First-principles data

Compound; Symmetry; System; Theory; Remark; Result; observed
ilmenite NiTiO3; R-3; -; LAK; in its own antiferromagnetic order; total magnetic moment per atom 0.00 μB per atom; saturation moment per atom = 0.446 μB (in a saturating field, 1.5 K, pulsed-field magnetisation)
galenobismutite (PbBi2S4); -; -; BLYP; it relaxed far from the starting structure; "isotropic shear modulus 9.54 GPa; polycrystalline Young's modulus E 24.8 GPa; effective isotropic Poisson ratio 0.297; elastic tensor component C11 26.8 GPa; elastic tensor component C12 8.2 GPa; elastic tensor component C13 0.5 GPa"; -
B2 YRh; Pm-3m; -; revPBE+D3; -; total magnetic moment per atom 0.00 μB per atom; -
monoclinic Na2CdGe2S6; Cc; -; BLYP; it relaxed far from the starting structure; cell volume per atom 28.1 Å³/atom; volume = 23.99 Å³/atom (296 K, diffraction)
brucite Mg(OH)2; P-3m1; -; SCAN; -; "unit-cell parameter a 3.129 Å; c-axis lattice parameter 4.636 Å"; a = 3.147, c = 4.769 Å (brucite, 299 K, X-ray diffraction)
D022 TaAl3; -; -; PBE0; -; "unit-cell parameter a 3.833 Å; c-axis lattice parameter 8.526 Å"; a = 3.84 Å (tI8)
rock-salt LiBr; Fm-3m; -; optB86b-vdW; without LO-TO splitting; maximum zone-center phonon frequency (no LO-TO splitting) 175 cm^-1; LiBr (Fm-3m): highest zone-centre phonon = 171 cm⁻¹ (film, 295 K, far-infrared transmission minimum)
D024 ZrPd3; P63/mmc; -; OFR2; -; "unit-cell parameter a 5.618 Å; c-axis lattice parameter 9.227 Å"; a = 5.612, c = 9.235 Å
InVO4; Cmcm; -; optB88-vdW; -; bulk modulus 80 GPa; bulk modulus = 69 GPa (CrVO4-type)
tetragonal TbPO4; -; -; BEEF-vdW; -; "isotropic shear modulus 58.2 GPa; polycrystalline Young's modulus E 152 GPa; effective isotropic Poisson ratio 0.305; elastic tensor component C11 239 GPa; elastic tensor component C12 22.4 GPa; elastic tensor component C13 88.4 GPa"; -
FeSi-type PdGa; -; -; SCAN; -; cell volume per atom 14.5 Å³/atom; volume = 14.68 Å³/atom (295 K, diffraction)
monoclinic ZrS3; P21/m; -; revTPSS; it relaxed far from the starting structure; cell volume per atom 24.3 Å³/atom; -
beta-FeB; Pnma; -; BEEF-vdW; -; cell volume per atom 8.1 Å³/atom; volume = 8.23 Å³/atom (300 K, diffraction)
C15 GdAl2; -; -; r2SCAN; -; bulk modulus 82 GPa; bulk modulus = 75.3 GPa
orthorhombic EuMnO3; Pnma; -; LDA; -; "m_spin(Eu) 6.21 μ_B; m_spin(Mn) 2.21 μ_B"; -
orthorhombic LuSi; Cmcm; -; vdW-DF2; -; cell volume per atom 21.1 Å³/atom; -
tetragonal Na3MoO4Cl; P4/nmm; -; PBE; -; cell volume per atom 17.3 Å³/atom; volume = 16.66 Å³/atom (296 K, diffraction)
tetragonal Hf2Au; I4/mmm; -; HSE06; -; formation enthalpy -0.45 eV atom⁻¹; -
cubic CaF2; Fm-3m; -; PBEsol; -; unit-cell parameter a 5.420 Å; a = 5.464 Å (cubic)
triclinic CuWO4; P-1; -; revPBE+D3, Reuss's bound, as under hydrostatic pressure; -; bulk modulus 78 GPa; bulk modulus = 139 GPa
monoclinic AlI3; P21/c; -; HSE06, corrected for spin-orbit coupling; -; theoretical electronic band gap 4.18 eV; -
orthorhombic SrGa2S4; Fddd; using r2SCAN+D4 cell and atomic positions; r2SCAN; -; high-frequency relative permittivity 4.89; -
trigonal Ce2O3; P-3m1; geometry optimized at the r²SCAN+U level; r2SCANh; -; theoretical minimum direct energy gap 2.10 eV; band gap = 2.4 eV
orthorhombic CrB; Cmcm; -; BEEF-vdW; -; total magnetic moment per atom 0.00 μB per atom; -
tetragonal Nb5Si3; I4/mcm; -; vdW-DF3-opt2; -; formation enthalpy -0.67 eV atom⁻¹; formation enthalpy = -116 kcal/mol (298 K)
cubic RhSb3; Im-3; -; vdW-DF3-opt2; -; unit-cell parameter a 9.327 Å; a = 9.232 Å (diffraction)
chalcopyrite MgSiP2; I-42d; -; MS2; -; cell volume per atom 20.7 Å³/atom; volume = 20.65 Å³/atom (diffraction)
trigonal Ca(OH)2; P-3m1; -; PBE+D3; -; formation enthalpy -1.95 eV atom⁻¹; formation enthalpy = -985.2 kJ/mol (portlandite, 298.15 K)
chalcopyrite CdSnAs2; -; -; r2SCAN0; -; Debye temperature θ_D 249 K; Debye temperature = 234 K (from data near 4 K, thermal conductivity)
ZrSi2; Cmcm; -; optB88-vdW; -; "isotropic shear modulus 91.2 GPa; polycrystalline Young's modulus E 219 GPa; effective isotropic Poisson ratio 0.202; elastic tensor component C11 228 GPa; elastic tensor component C12 73.8 GPa; elastic tensor component C13 80.7 GPa"; Young's modulus = 234.8 GPa (ceramic, 293 K, hot pressed, grain size 20-30 um), Poisson's ratio = 0.22
CdCl2-type MnCl2; -; -; RPBE; in its own antiferromagnetic order; total magnetic moment per atom 0.00 μB per atom; -
orthorhombic CsCdAuS2; Cmme; r2SCAN+rVV10 optimized structure; GLLB-SC; -; theoretical electronic band gap 4.00 eV; CsCdAuS2 (orthorhombic): band gap = 3.06 eV